DFT results

As measured, BaCl2 (Pnma) has a static permittivity of 11.4 (293 K, anhydrous). r²SCAN+D3(BJ)-ATM gives BaCl2 (P-62m) a static dielectric constant ε0 of 10.
r²SCAN+D3(BJ)-ATM predicts that YScCu2O2Te2 (P4mm) (lattice parameters set to YScCu2O2Se2 values) has a static dielectric constant ε0 of 17.
r²SCAN predicts that Ba3MoO6 (C2/m) (+2% biaxial strain parallel to (010)) (remark: doubtful: two programs disagree under PBEsol) has a static dielectric constant ε0 of 41.
LDA gives TeAsI (P6_3mc) (remark: doubtful) a static dielectric constant ε0 of 39.
PBEsol gives antifluorite Mg2C (+1.5% biaxial strain parallel to (001)) (remark: doubtful) a static dielectric constant ε0 of 18.
r²SCAN gives BSiPN4 (R3) (+4.5% biaxial strain parallel to (10-10)) a static dielectric constant ε0 of 7.
In the lab, unstrained Pb2O3 (P21/c) shows a static permittivity of 15 (powder, 300 K, dielectric measurement). PBEsol predicts that Pb2O3 (P2_1/c) (uniaxial strain ∥ [100]: +1%) (remark: doubtful) has a static dielectric constant ε0 of 30.
PBEsol predicts that BeZnSe2 (Pna21) (at 3 GPa) has a static dielectric constant ε0 of 9.
r²SCAN gives Na2LaTlI6 (R3) (at 1 GPa) a static dielectric constant ε0 of 8.
Measurements on unstrained CaGe2O5 (phase not stated) find a static permittivity of 10.9 (ceramic, at 10 GHz). PBEsol gives monoclinic CaGe2O5 ((001) biaxial strain, ε∥ = +2%, ε⊥ = 0) a static dielectric constant ε0 of 13.
PBEsol gives K2HfH6 (P-62m) ((0001) biaxial strain, ε∥ = +1.5%, ε⊥ = 0) a static dielectric constant ε0 of 7.
Measurements on unstrained LaAlO3 (R-3c) find a static permittivity of 24 (single crystal, 300 K, at 10 GHz). r²SCAN+D3(BJ)-ATM predicts that LaAlO3 (Imma) (lattice parameters set to YAlO3 values) has a static dielectric constant ε0 of 21.
r²SCAN predicts that GaO (Immm) has a static dielectric constant ε0 of 15.
As measured, unstrained SrMoO4 (I41/a) has a static permittivity of 9.49 (ceramic, microwave frequency). PBEsol predicts that scheelite-type SrMoO4 (I41/a) (+1.5% biaxial strain in the (001) plane, other dimensions held) has a static dielectric constant ε0 of 10.
In experiments on AlNbO4 (C2/m), the static permittivity is 12 (ceramic, microwave frequency). PBEsol predicts that AlNbO4 (F-43m) has a static dielectric constant ε0 of 4.
PBEsol predicts that LiYS2 (I4_1/amd) (+1.6% biaxial strain parallel to (001)) has a static dielectric constant ε0 of 22.
PBEsol predicts that Cs2LaBiS4 (P2/m) (lattice parameters set to Rb2LaBiS4 values) has a static dielectric constant ε0 of 23.
In the lab, LiInSe2 (orthorhombic, Pna21) shows a static permittivity of 8.5. r²SCAN+D4 predicts that chalcopyrite LiInSe2 (I-42d) has a static dielectric constant ε0 of 8.
PBEsol gives LiCaBO3 (P-1) a static dielectric constant ε0 of 8.
r²SCAN gives BaMg2SeS2 (Immm) (+3% axial strain along [001] at fixed cross-section) a static dielectric constant ε0 of 15.
PBEsol predicts that BeZn3Te4 (R3m) has a static dielectric constant ε0 of 11.
PBEsol gives Li2SiF6 (P-31m) a static dielectric constant ε0 of 7.
r²SCAN predicts that Cs2MgH4 (I4/mmm) ((100) biaxial strain, ε∥ = +2.4%, ε⊥ = 0) has a static dielectric constant ε0 of 11.
PBEsol predicts that matlockite-type BaFCl (P4/nmm) (+1.2% shear strain between [001] and [110]) has a static dielectric constant ε0 of 9.
PBEsol predicts that AgGaSe2O8 (C2/m) (remark: doubtful) has a static dielectric constant ε0 of 10.
PBEsol predicts that CdGeO3 (R-3) (lattice parameters set to ZnGeO3 values) has a static dielectric constant ε0 of 10.
PBEsol predicts that Na2CdSnSe4 (I-4) has a static dielectric constant ε0 of 9.
PBEsol predicts that LiZn2GaS4 (I-42m) (under an applied pressure of 10 GPa) has a static dielectric constant ε0 of 8.
PBEsol gives KAuC2 (P4_2/mmc) (-1.2% biaxial strain parallel to (001)) a static dielectric constant ε0 of 9.
r²SCAN gives Be2Sn2P3As (C2) (remark: doubtful) a static dielectric constant ε0 of 12.
r²SCAN predicts that ordered SrSe0.75Te0.25 (I4/mmm) has a static dielectric constant ε0 of 11.
PBEsol gives RbAsCl3F (P1) (-1.5% biaxial strain in the (001) plane) a static dielectric constant ε0 of 9.